SnCdTe2 (space group R-3m), neutral Te vacancy, 28-atom cell
functional: optB88-vdW
remark: doubtful
DOS near EF (about ±0.4 eV): 0.265 states/eV per atom

half-Heusler TiPtGe (space group F-43m), (110) surface, 10.5 Å film
functional: PBEsol
average distance from each atom to its closest neighbor: 2.511 angstrom
geometric slab thickness excluding atomic radii: 8.382 angstrom
shortest nearest-neighbor distance: 2.468 angstrom

BiS2 (bismuth disulfide) (space group C2/m, no. 12)
functional: PBE0@PBE
calculated VBM–CBM gap: 2.40 eV
expt.: band gap 1.1 eV (monoclinic high-pressure phase, powder, UV-Vis-NIR spectroscopy)

Co3Ge2 (space group P-6m2), (11-20) surface, 3.9 Å film
functional: PBE
DOS near EF (about ±0.2 eV): 1.232 states/eV per atom
spin polarization ratio near the Fermi energy: -44.35 %
highest spin moment of any atom: 1.072 μ_B